Q: What does GW (G0W0 from PBE) give for Mg₃O₄Zn in Pm3̄m, cubic?
A: The computed min. direct gap is 5.509 eV.

Task: estimate the PW91 result for Ba₂O₆PbTi in Amm2, orthorhombic.
Answer: computed min. direct gap 1.154 eV

Q: What does HSE06@PBE give for a nanosheet of S₄SnZr (both in-plane lattice constants changed by +1%)?
A: The computed min. direct gap is 1.830 eV.

Q: What does rev-vdW-DF2 give for MoSe₂Te₂W in P3m1, trigonal ((0001)-plane biaxial strain: -2%)?
A: The computed min. direct gap is 1.302 eV.

Q: What does TPSS give for La₄O₁₂Si₃ in R3̄, rhombohedral?
A: The computed min. direct gap is 4.172 eV.

Q: What does r2SCAN give for Cs₄S₄Se in P4̄3m, cubic ((111)-plane biaxial strain: +1.5%)?
A: The computed min. direct gap is 1.718 eV.

Q: What does HSE06 give for tetragonal BaO₃Ti (-0.8% uniaxial strain parallel to [001])?
A: The computed min. direct gap is 3.765 eV.
Experiment gives unstrained BaO3Ti (tetragonal, P4mm) a smallest direct gap of 3.05 eV (single crystal, 298 K, from k^2 extrapolation, optical absorption edge).

Task: estimate the PBE result for GeOs₄Si₃ in R3, rhombohedral.
Answer: computed min. direct gap 0.511 eV

Task: estimate the HSE06@PBE result for AlMg₄NbO₈ in I4̄, tetragonal ([001]–[100] shear strain: +1.12%).
Answer: computed min. direct gap 5.163 eV

Task: estimate the r2SCAN result for AlCu₂InO₄ in C2/m, monoclinic.
Answer: computed min. direct gap 1.500 eV

Q: What does r2SCAN give for Ge₂O₈SiSn in P1, triclinic (-2.25% biaxial (001) strain at constant perpendicular cell length)?
A: The computed min. direct gap is 4.030 eV.

Task: estimate the HSE06@PBE result for GaBP2 in R3m (+2% biaxial strain in the (0001) plane, other dimensions held).
Answer: computed min. direct gap 1.804 eV

Task: estimate the PBE result for GaInO₃ in C2/m, monoclinic (under an applied pressure of 8 GPa).
Answer: computed min. direct gap 1.697 eV
When GaInO3 (β-Ga2O3 type, C2/m) at ambient pressure is measured, the band gap is 3.3 eV (approximate).

Task: estimate the PBEsol result for CaZn3O4 in R3m.
Answer: computed min. direct gap 0.983 eV

Task: estimate the r2SCAN result for Pd₂S₂SeTe in Pc, monoclinic (+1.2% uniaxial strain parallel to [001]).
Answer: computed min. direct gap 1.069 eV

Q: What does r2SCAN give for GeO₈Zr₃ in P4̄m2, tetragonal?
A: The computed min. direct gap is 1.356 eV.

Task: estimate the PBE result for SSe₂Zn₃ in P3m1, trigonal.
Answer: computed min. direct gap 1.248 eV

Q: What does LDA give for CdSnO3 in Pnma?
A: The computed min. direct gap is 0.859 eV.
Experimentally, CdSnO3 (Pnma) has an optical gap of 3.0 eV (at an unstated temperature).

Q: What does HSE06 give for S₇SeSn₃Ti in P3m1, trigonal (-4.5% axial strain along [112̄0] at fixed cross-section)?
A: The computed min. direct gap is 0.397 eV.

Q: What does PBE+D3(BJ) give for tetragonal GeS₂ in I4̄2d, tetragonal?
A: The computed min. direct gap is 2.567 eV.

Q: What does r2SCAN give for LiNbO₂ in P6₃/mmc, hexagonal ((0001)-plane biaxial strain: +2%)?
A: The computed min. direct gap is 1.715 eV.

Q: What does PBE give for LiNaNbO₆Ta in R3, rhombohedral ((0001)-plane biaxial strain: -0.8%)?
A: The computed min. direct gap is 3.290 eV.

Q: What does PBEsol give for Ba₄HfO₆ in R3̄c, rhombohedral (+1.5% axial strain along [0001] at fixed cross-section)?
A: The computed min. direct gap is 3.123 eV.

Q: What does HSE06@PBE give for HfWO5 in Pmn21 (-3.6% uniaxial strain along [100])?
A: The computed min. direct gap is 2.672 eV.